First-principles data

NiFe (R-3m) / GGA-PBEsol / volume 11 Å³ per atom; vs experiment: NiFe (P4/mmm): volume 11.49 Å³/atom (diffraction)
In3GaSe3S (P3m1) / HSEsol / computed Eg^dir 1.227 eV
tetragonal BaTiO₃ (P4mm), ε_biax = +1.5% in the (001) plane / rigid-ion Morse (force field) (remark: doubtful) / volume 13 Å³ per atom; vs experiment: unstrained BaTiO3 (P4mm): volume 12.86 Å³/atom (diffraction)
InAl5N6 (P3m1) / PET-OMAD-S (machine-learned potential) / volume 11 Å³ per atom
Na₃AsS₄ (P-42₁c) / MACE-MPA-0 (machine-learned potential) / volume 23 Å³ per atom
fluorite-type PtSn2 (Fm-3m), -2.4% biaxial strain in the (001) plane / GGA-PBE / volume 23 Å³ per atom; vs experiment: unstrained PtSn2 (Fm-3m): volume 22.25 Å³/atom (diffraction)
w-AlN, at 3 GPa / r²SCAN / static relative permittivity 8; vs experiment: AlN (wurtzite, P63mc) at ambient pressure: static permittivity 8.5 (300 K)
W₃PtS₈ (P-6m2) / PBE+D3(BJ) / D_calc 7.870 g/cm³ / mean NN distance 2.417 Å / unit-cell edge length a 3.187 Å / c-axis length 24.07 Å / ⟨d⟩ from the Pt site to its 6 NNs 2.422 Å